DFT results

rhombohedral BaBiO3 [R-3], Ta substituting for Ba, 1 in 8; PBEsol; electronic DOS in a window of about ±0.4 eV centered on the Fermi energy: 0.137 states/eV per atom
InGaSSe₂ [R3m], two-dimensional crystal, 1 layer; r²SCAN+rVV10 (remark: doubtful); E_vac − E_VBM: 4.9 eV
PdAu₃Sn₆ (001) surface [P2₁/c], 19.2 Å film; PBEsol (remark: doubtful: the cells may differ in a second way, such as a distortion that only some of them made, so their differences needn't come from the stated change); surface energy: 0.8 J/m2
PdAuSn₄ [P4/mmm], Sb on the Sn site (SbSn), 1 in 16; HSE06 (remark: doubtful: it includes the strain energy of another functional's geometry); substitution energy: 0.3 eV
AgAu3In8 [P422]; HSE03; theoretical band gap Eg: 0.0 eV
SrZrO3 [Pnma], Ta substituting for Zr, 1 in 8; HSE06; theoretical largest spacing between adjacent energy levels near the Fermi level: 5.024 eV; theoretical occupied-unoccupied gap: 0.000 eV
β′-Mg₉Si₅, Pb on the Mg site (PbMg) (4-fold site), 1 in 18; BEEF-vdW; substitution energy: 1.5 eV
Rb₂ThSnS₄ [P2/m], neutral vacancy on the Rb sublattice (VRb) (site 1 of 2), 32-atom cell, from the pure elements; PBEsol; defect formation enthalpy ΔHf: 2.4 eV
ZnAlPS [R3m]; PBEsol; lowest ω_opt(Γ) (< 0 if imaginary): 85.11 1/cm; mean clamped-ion dielectric constant: 7.141; n∞ (orientational average): 2.672
In4Ga4As3Sb5 [Pmm2], S substituting for As (site 3 of 3), 1 in 6; PBEsol (remark: doubtful); substitution energy: -0.2 eV
Ti₂VMoC₄ [R3m]; MACE-MPA-0 (machine-learned potential); heat of formation: -0.5 eV per atom
Y₈Sb₃Te₄ [C2/m]; PBEsol; electronic DOS in a window of about ±0.4 eV centered on the Fermi energy: 0.466 states/eV per atom
PtPd₅Cu₆ [C2/m]; r2SCAN; electronic DOS in a window of about ±0.4 eV centered on the Fermi energy: 1.097 states/eV per atom
BiSbSe₂Te [R3m], two-dimensional crystal, 1 layer; PET-OMAD-S+D3(BJ) (machine-learned potential); energy of cleavage: 0.7 J/m2
Y₃PtGa₃Sn₂ (101̄0) surface [P6̄2m], 6.3 Å film; SG4 (remark: doubtful); work function φ: 3.4 eV
RuFeIr₃, (001)-oriented film, about 10 Å thick (on the ordered crystal's own axes), with Pd for the outermost Ir; BEEF-vdW; work function φ: 5.2 eV
rock salt zinc(II) selenide; optB88-vdW; optical reflectivity at a wavelength of 589 nm: 34.91 %; real refractive index (589 nm): 3.845; 589 nm extinction coefficient: 0.397; real refractive index (193 nm): 1.017; 193 nm extinction coefficient: 2.131; vs experimental value: ZnSe (F-43m): refractive index = 2.44 (in the infrared)
V₂RhGa [I4/mmm]; PBEsol; lowest ω_opt(Γ) (< 0 if imaginary): 154.8 1/cm
Ba₂Ag, (100)-oriented film, about 12 Å thick, with Cd for the outermost Ag; PBEsol; electronic DOS in a window of about ±0.2 eV centered on the Fermi energy: 1.135 states/eV per atom
Co₃Ni₄Al₇ [Pm], neutral C interstitial (Cᵢ), 28-atom cell, from the pure elements; LDA (remark: doubtful: it includes the strain energy of another functional's geometry); defect formation enthalpy ΔHf: 2.6 eV
TaSi₂C₃ [Cm], neutral Ta-on-Si antisite (TaSi) (site 3 of 4), 36-atom cell, from the pure elements; PET-OMAD-S (machine-learned potential); defect formation enthalpy ΔHf: 1.7 eV
Li₃YAs₂ (101̄0) surface [P3̄m1], 10.9 Å film; HSEsol; E_vac − E_CBM: 3.5 eV
MgAu₄CuAl₂ (101̄0) surface [R3̄m], 5.1 Å film; HSE06 (remark: doubtful: the cells may differ in a second way, such as a distortion that only some of them made, so their differences needn't come from the stated change); work function φ: 4.4 eV
Mg₂HgZn₃Te₆ [P3m1], As on the Te site (AsTe) (site 1 of 6), 1 in 18; LDA; theoretical largest spacing between adjacent energy levels near the Fermi level: 0.585 eV; theoretical occupied-unoccupied gap: 0.000 eV
americium(III) chloride [P6₃/m]; PBEsol; atomic volume: 24 Å³/atom; vs experimental value: volume = 24.86 Å³/atom (diffraction)
In₂PAs [P4/mmm]; HSE06; electronic DOS in a window of about ±0.2 eV centered on the Fermi energy: 0.469 states/eV per atom; average Fermi velocity: 7.015 10⁵ m/s
Zr₂VN₂ (001) surface [C2/m], 11.0 Å film; r2SCAN; work function φ: 3.7 eV
RhPdAs, (101̄0)-oriented film, about 11 Å thick (on the ordered crystal's own axes); HISS; work function φ: 4.8 eV
L12 MnNi₃, Mo on the Ni site (MoNi), 4.17% Mo; r2SCAN (remark: doubtful); total spin magnetic moment of the cell: 42 μB; highest spin magnetic moment among all atomic sites: 3.625 μB
Ti₃IrRhIn₃ [P3]; TM; electronic DOS in a window of about ±0.4 eV centered on the Fermi energy: 0.581 states/eV per atom
SrZn2GeSi [I4mm], neutral Si vacancy, 25-atom cell; optB88-vdW; electronic DOS in a window of about ±0.4 eV centered on the Fermi energy: 0.242 states/eV per atom
double perovskite Ca₂OsInO₆, neutral F interstitial (Fᵢ), 40-atom cell, from the pure elements; PBEsol (remark: not the ground state); defect formation enthalpy ΔHf: -0.7 eV